First-principles data

At the r2SCAN level, Ca3Au2Zn2Sb4 in P-3m1 (+2.4% biaxial strain in (0001), no Poisson relaxation) shows a density of states within about 0.4 eV of the Fermi level of 0.086 states/eV per atom, an energy relative to the unstrained cell of 14.47 meV/atom and a mean in-plane stress, positive in tension of 3.569 GPa.

At the PBEsol level, CuAu-I-type PtMn (+1.5% [100] uniaxial strain) (remark: doubtful: the run may have ended in a false, metastable or unconverged electronic or spin state) shows a density of states within about 0.4 eV of the Fermi level of 0.619 states/eV per atom and a largest spin moment on one atom of 3.538 μB. Experiment gives unstrained PtMn (P4/mmm) an ordered moment of 4.3 μB (powder, for Mn, 295 K, neutron diffraction).

According to r2SCAN, VCrC in P-31m has a density of states within about 0.4 eV of the Fermi level of 0.687 states/eV per atom.

According to LDA, TiNb2MoS8 in Imm2 (1.5 GPa) has a density of states within about 0.4 eV of the Fermi level of 0.654 states/eV per atom.